[r²SCAN] ZrO2 (Pbcn): calculated density = 5.48 g/cm³, cohesive energy = 7.49 eV per atom [measured: ZrO2 (monoclinic, P21/c): cohesive energy 7.562 eV per atom (0 K); ZrO2 (phase not stated): density 6.1 g/cm³ (ceramic, approximate value)]
[r²SCAN] dicobalt phosphide (Fm-3m, cubic): calculated band gap Eg = 0.00 eV
[r²SCAN] Sc2MgNi (F-43m, cubic): modulus of elasticity in shear = 37 GPa, E-modulus = 94 GPa
[Boltzmann equation in r2SCAN] VW6O12 (P1, triclinic): fraction of the phonon thermal conductivity carried by interband tunneling at 300 K (r2SCAN BTE) = 1.79 %, mean relative phonon linewidth at 300 K (BTE, r2SCAN) = 1.23 %
[r2SCAN+rVV10] Tl2Sb3AsO12 (P312): magnetic moment per atom = 0.00 Bohr magnetons per atom
[HSE06] BiSiTe3 (R-3, rhombohedral): calculated band gap Eg = 1.24 eV [measured: band gap 0.25 eV (infrared absorption edge)]
[r²SCAN] Pa3Tc2RhSn3 (P-62m): formation enthalpy = -0.52 eV per atom
[ensemble Monte Carlo (on r2SCAN's valleys corrected by HSE06)] chalcopyrite AgInS2 (I-42d), bands: hse06, direction: fastest, kelvin: 300, field: 100, length: 50: electron peak velocity v_peak = 2.08 10⁷ cm/s, electric field to reach 90% of the maximum electron drift velocity = 29 kV/cm, electron v_avg from x = 0 to 50 nm under an applied field of 100 kV/cm = 3.11 10⁷ cm/s, electron mobility parallel to the electric field (Monte Carlo) = 950 cm² V⁻¹ s⁻¹
[GW (G0W0@r2SCAN)] B2P2O7F2 (P1, triclinic): calculated band gap Eg = 11.12 eV
[HSE06] ZnMn2WN4 (P-42m, tetragonal), temperature: 300: relative weight of the four-phonon channel in the scattering of phonons that carry heat, from HSE06-based Boltzmann transport at 300 K = 8.1 %, mean free path above which phonons carry half of the heat at 300 K (Boltzmann transport, HSE06) = 131.3 nm
[r2SCAN+rVV10] Ag2In2TiS4 (P42/mcm, tetragonal): magnetic moment per atom = 0.00 Bohr magnetons per atom
[DD-r2SCANH with spin-orbit coupling] LiAg2SbSeS3 (Pc): calculated band gap Eg = 2.02 eV
[HSE06] YScNi2Sb2 (P-4m2): calculated band gap Eg = 0.39 eV
[HSE06] Ba3Al8SnTe16 (C2, monoclinic): bandgap calculated with spin–orbit coupling (SOC) = 2.06 eV
[isotropic Eliashberg theory in r2SCAN] Zr6TiN6H2 (R-3m, rhombohedral): isotropic Eliashberg Tc = 0.0 K
[AMSET without the carriers' screening of phonons (r2SCAN's bands fitted to HSE06's, with spin-orbit coupling)] Hg11ZnS12 (P1, triclinic), temperature: 600, bands: hse06, carriers: electrons, doping: 19: AMSET-calculated electron mobility μe at 600 K = 8 cm² V⁻¹ s⁻¹, AMSET electron mobility along the second-best axis at 600 K = 7 cm² V⁻¹ s⁻¹, polar optical phonon (POP) fraction of intrinsic electron scattering at 600 K = 93 %, Fröhlich scattering rate for electrons in the pristine material at 600 K = 410.3 per ps, electron drift mobility μ computed using AMSET at a carrier density of 10¹⁹ cm⁻³ and 600 K = 8 cm² V⁻¹ s⁻¹, electron conductivity σn at 600 K (10¹⁹ electrons/cm³, AMSET) = 12 S/cm